Calculated properties

Formula	Symmetry	System	Method	Volume per atom [Å³ per atom]	experimental value
LaZn2	Imma	-	SevenNet-l3i5 (machine-learned potential)	23	volume = 23.00 Å³/atom (diffraction)
3C-CSi	F-43m	biaxially strained by +2% in the (111) plane	CHGNet 0.3.0 (machine-learned potential)	11	unstrained CSi (F-43m): volume = 10.35 Å³/atom (diffraction)
Co3MnNi	R3m	at 6 gigapascals	PBEsol	10	-
SbO2	Fm-3m	at 16 GPa	PBE	12	SbO2 (Pna21) at ambient pressure: volume = 12.83 Å³/atom (diffraction)
KLiNa4Sb2	R-3m	-	SevenNet-0+D3(BJ) (machine-learned potential)	29	-
fluorite-type O2Sn	Fm-3m	-	PBEsol	11	O2Sn (P42/mnm): volume = 11.92 Å³/atom (diffraction)
Ge5Nb4V2	Ibam	-	PBE	16	-
HfNbO4	P-4m2	+1% uniaxial strain along [001]	PBEsol	11	-
KNi2Se2	I4/mmm	-	PET-MAD-S 1.6 (machine-learned potential)	20	volume = 20.49 Å³/atom (300 K, diffraction)
CuO2Zn	Pmc21	-	SevenNet-l3i5 (machine-learned potential)	12	-
MoNW	R3m	-	SevenNet-l3i5 (machine-learned potential)	12	-
ReS3TeW	P3m1	-	PBE+D3(BJ)	19	-
GaIn3Se4	P3m1	-2% [1-100] uniaxial strain	PBE+D3(BJ)	28	-
trigonal Te	P3121	-	SevenNet-l3i5 (machine-learned potential)	35	volume = 33.94 Å³/atom (diffraction)
AlGaO6Sc2	Cm	at 2.5 gigapascals	PBE	11	-
AlAs4Ga3	I-42m	biaxially strained by +1% in the (100) plane	PET-OMat-S (machine-learned potential)	24	-